First-principles data

According to r2SCAN, the (110) surface of HgCd3Ta4O14 (C2/m, no. 12) (remark: may be polar) has an E_surf of 1.19 J m⁻².
According to learned potential, on a structure that it relaxed and DFT didn't, the (010) surface of nickel monosilicide (Cmcm, no. 63) has a machine-learning force field (MLFF) adsorption energy ΔE_ads of H at a geometry relaxed only with the MLFF of -0.22 eV, a machine-learning force field (MLFF) adsorption energy ΔE_ads of S at a geometry relaxed only with the MLFF of -0.63 eV and a MLIP-predicted adsorption energy difference (H minus S) at the MLIP-optimized geometry without DFT reoptimization of 0.41 eV.
According to a learned potential, on slabs that it relaxed and DFT didn't, ScZr3N4 (Pm-3m) has a mean surface energy γ of the equilibrium morphology (slabs relaxed by ML force field, not by DFT) of 1.87 J m⁻², a relative area of the predominant {hkl} family on the equilibrium crystal shape (ECS), from MLIP-optimized slabs without DFT reoptimization of 100 %, an equilibrium morphology flatness from MLFF-optimised slabs without DFT re-optimisation of 1, an elongation of the equilibrium crystal shape from slabs relaxed with a machine-learned potential rather than DFT of 1 and a Wulff shape sphericity (MLIP-relaxed slabs, no DFT relaxation) of 0.81.
According to r²SCAN+U, LiNbO3-type gallium iron oxide has an incompressibility of 223 GPa. In experiments on it, the bulk modulus is 223 GPa (powder, synchrotron X-ray diffraction in a diamond anvil cell).
At the r²SCAN+rVV10 level, the (10-11) surface of nitrate of potash (R-3c, no. 167) shows an E_surf of 0.21 J m⁻².
According to r2SCAN, the (001) surface of KRh3O6 (Cmcm, no. 63) has an E_surf of 0.34 J m⁻².
According to r²SCAN+rVV10, Sr2Mg3Se5 (R-3m, no. 166) has an incompressibility of 58 GPa.
At the r2SCAN level, Sc2CSe (Fd-3m, no. 227) shows a theoretical E_gap of 0.00 eV.
According to r²SCAN, against HSE06's band edges, In-site Mg in In3AlS6 (I4_1/amd, no. 141) has an EA − EV of 0.86 eV and a deepest defect transition level, from the nearer of the VBM and CBM of 0.86 eV.
At the r2SCAN level, TaReBe (Cmcm, no. 63) shows a theoretical E_gap of 0.00 eV.
According to two-component LDA, orthorhombic perovskite yttrium orthocobaltite has a positron bulk lifetime τb of 119 ps.
According to r²SCAN+rVV10, the (100) surface of BiInS (C2/m) has an IP of 4.90 eV.
At the r2SCAN level, Sc12ReCo2Si2Sb (Immm, no. 71) shows a mean energy for a set of vacant lattice sites of 2.10 eV.
According to HSE06, AgAl2PSeS (C2, no. 5) has a formation enthalpy of -0.78 eV per atom.
At the r2SCAN level, MnSnAs2 (I-42d, no. 122) shows an average volume per atom of 26.4 Å³ per atom.
According to r2SCAN, the (0001) surface of AlSn3I5Cl4 (P-3, no. 147) (remark: about 1.7 eV less on a face of like energy) has a semi-local DFT ionization potential (IP) of 7.91 eV and a semilocal EA of 5.58 eV.
At the r²SCAN+U level, CaFeO4 (I41/a) shows a max. atomic moment of 1.44 μ_B, a μ0M of 0.00 T and an energy by which FM order is favored over the best competing order of -11 meV per magnetic atom.
According to r2SCAN, BaTiW29Al4Ge2B32 (Cmmm, no. 65) has an average volume per atom of 11.3 Å³ per atom.
According to HSE06, Zn3Al14O24 (I-4m2) has a formation enthalpy of -2.90 eV per atom.
At the r²SCAN+rVV10 level, Cu2HgAl2Te5 (C2221) shows an average volume per atom of 28.5 Å³ per atom.
At the r2SCAN level, KB4CN3 (P-6m2, no. 187) shows an average volume per atom of 13.4 Å³ per atom.
At the r²SCAN+U level, Sr2LaCuNi2Te2O12 (P2_1, no. 4) shows a modulus of rigidity (G) of 56 GPa and a Young's modulus of elasticity of 143 GPa.
At the HSE06 level, AgCuMgSiS4 (I-4) shows a magnetic moment of 0.00 Bohr magnetons per atom.
According to PBE0, GdIn3Ga8F36 (P-3m1) (remark: the magnetic order is undecided) has a max. atomic moment of 6.83 μ_B and a μ0M of 0.11 T.